Within r²SCAN, monoclinic Pd4AsS7 (P2_1) is found to have a ρ_calc of 5.32 g/cm3, an energy relative to the most stable decomposition products of 35 meV atom⁻¹, an atomization energy per atom of 3.66 eV atom⁻¹ and a D(E_F) of 0.21 per eV per atom.
tetragonal Ga2BeSiAs4 (I-4) was studied in r²SCAN, where its shear modulus μ equals 55 GPa and its Young's modulus (Y) equals 134 GPa.
Within r²SCAN, monoclinic In15CdO24 (P2/c) is found to have a ρ_calc of 7.00 g/cm3, an energy relative to the most stable decomposition products of 28 meV atom⁻¹ and an atomization energy per atom of 4.40 eV atom⁻¹.
The (010) surface of Zn5In2Sn5N12 (Cm) was studied in r2SCAN+rVV10, where its vacuum work function equals 4.9 eV.
Within r2SCAN+rVV10, triclinic V9Te8 (P1) is found to have a ρ_calc of 6.40 g/cm3, an energy relative to the most stable decomposition products of 67 meV atom⁻¹ and an atomization energy per atom of 4.32 eV atom⁻¹.
A (1 1 0) slab of cubic Pd4Mg (P2_13) was studied in r²SCAN, where its surface formation energy equals 1.5 J/m^2.
Within r²SCAN, orthorhombic W2Ta5Hf2N10 (Pmm2) is found to have a ρ_calc of 12.91 g/cm3, an energy relative to the most stable decomposition products of 137 meV atom⁻¹, an atomization energy per atom of 7.31 eV atom⁻¹ and a D(E_F) of 0.15 per eV per atom.
Within r²SCAN, CuHgBeAlTe4 (I-4) is found to have an electronic part of the relative permittivity at the r²SCAN level of 9.13.
triclinic Hg2AgCsSi2Te6 (P-1) was studied in r2SCAN+rVV10, where its E_f equals -0.3 eV atom⁻¹.
Within r²SCAN, hexagonal AlTiHf2B4 (P6_3/mmc) is found to have an E_f of -0.9 eV atom⁻¹.
cubic ordered Zr0.5Ti0.5Zn2 (F-43m) was studied in r²SCAN, where its E_f equals -0.3 eV atom⁻¹.
Within r²SCAN, H at an interstitial site (H_i) in tetragonal Be9Cu2Pt (P-4m2) (remark: in a cell of 24 atoms) is found to have a binding energy of an extra hydrogen atom to the host lattice of -1.00 eV and a change in cell volume induced by one extra hydrogen atom of 3.6 Å3.
Within r²SCAN, tetragonal Pd2Li2B (P4/mbm) is found to have a ρ_calc of 5.87 g/cm3, an energy relative to the most stable decomposition products of 15 meV atom⁻¹, an atomization energy per atom of 3.90 eV atom⁻¹ and a D(E_F) of 0.16 per eV per atom.
Within r²SCAN, cubic ordered Mg0.75Cd0.25S (P-43m) is found to have a ρ_calc of 2.79 g/cm3, an energy relative to the most stable decomposition products of 24 meV atom⁻¹ and an atomization energy per atom of 3.69 eV atom⁻¹.
hexagonal AlFe2Ta4 (P6/mmm) was studied in r²SCAN, where its maximum atomic magnetic moment μ_max equals 2.31 μ_B, its magnetic polarization J equals 0.37 T, its modulus of the electron spin polarization P(E_F) equals 10 % and its energy advantage of parallel spin alignment over the best alternative arrangement equals 35 meV per magnetic atom.
orthorhombic Si3CO4 (Cmcm) was studied in r²SCAN, where its bulk modulus K equals 84 GPa.
Interstitial H in Bi12TiO20 (I23) was studied in the study of a defect in HSE06 (with r2SCAN's lattice and size correction), where its HSE06 defect acceptor level above the VBM equals 3.00 eV, its HSE06 depth of the defect's deepest level from the nearer band edge equals 0.62 eV, its E_C − E_D of interstitial hydrogen (HSE06) equals 0.62 eV and its formation energy of interstitial H⁺ at the valence band maximum (HSE06, relative to H2 gas) equals -1.70 eV.
triclinic Ni5Zn3Mg7O15 (P1) was studied in HSE (remark: the magnetic order is undecided), where its maximum atomic magnetic moment μ_max equals 1.68 μ_B, its magnetic polarization J equals 0.00 T and its energy advantage of parallel spin alignment over the best alternative arrangement equals -91 meV per magnetic atom.
Within the study of doping limits (r2SCAN, against HSE06's band edges), orthorhombic Sc2CuKS4 (Cmcm) is found to have a lowest Fermi level attainable by p-type doping, referenced to the VBM of -0.26 eV and an n-type doping limit below the conduction band minimum of 0.28 eV.
Within r²SCAN, MnFe3N4 (P4mm) is found to have a maximum atomic magnetic moment μ_max of 3.42 μ_B, a magnetic polarization J of 1.18 T, a modulus of the electron spin polarization P(E_F) of 12 % and an energy advantage of parallel spin alignment over the best alternative arrangement of -27.2 meV per magnetic atom.
Cu3Ru4O12 (Im-3) was studied in r²SCAN, where its shear modulus μ equals 109 GPa and its Young's modulus (Y) equals 284 GPa.
A N-on-O substitution (N_O) in rhombohedral ordered Sn1.5Ge0.5O3 (R3) was studied in the study of a defect (r2SCAN+rVV10, against HSE06's band edges, with one trapped carrier's self-interaction removed), where its energy of formation of the defect with the Fermi energy at the gap centre, in the growth limit that favours it equals 1.43 eV.
Within r2SCAN+rVV10, a (1 0 0) slab of tetragonal Bi4SnIn4 (I4/m) is found to have a surface formation energy of 0.4 J/m^2.
The (001) surface of Dy2Ru2Sn (Immm) was studied in r²SCAN, where its non-dissociative N2 adsorption energy with the r2SCAN functional equals -0.46 eV.
Within HSE, NaCu3Zr2O6 (P63/mcm) is found to have a calculated direct gap E_g^dir of 3.60 eV and a calculated electronic band gap E_g with SOC included of 3.57 eV.
CuI (Cmcm) was studied in optB86b-vdW, where its cell volume per atom equals 28 A^3/atom. In experiments on CuI (F-43m), the volume is 27.74 Å³/atom (diffraction).
Within r²SCAN, the (10-10) surface of CaCu5-type LaCu5 (P6/mmm) (slab: large) is found to have an energy of hydrogen adsorption with the regularized-restored SCAN (r²SCAN) functional of -0.79 eV, a CH3 adsorption energy (r2SCAN) of 0.06 eV and a r²SCAN adsorption energy difference ΔE_H − ΔE_CH3 of -0.85 eV.
Within r²SCAN, orthorhombic Pd3Ca2O5 (Cccm) is found to have a net magnetization of 0.0 Bohr magnetons per atom.
Within r2SCANh, orthorhombic AlLu3C3 (Pnma) is found to have a calculated direct gap E_g^dir of 0.60 eV, a calculated electronic band gap E_g with SOC included of 0.56 eV and a ρ_calc of 9.67 g/cm3.
The (0001) surface of PbNi2V2O8 (R-3) was studied in r2SCAN+U, where its valence band maximum below the vacuum level equals 6.7 eV.
Within the study of doping limits (r2SCAN, against HSE06's band edges), NiAs-type MgSe is found to have a lowest Fermi level attainable by p-type doping, referenced to the VBM of -0.18 eV and an n-type doping limit below the conduction band minimum of 0.43 eV.
Within r²SCAN, a (10-10) slab of hexagonal Mo4Sc3N8 (P6_3/mmc) is found to have a surface formation energy of 2.0 J/m^2.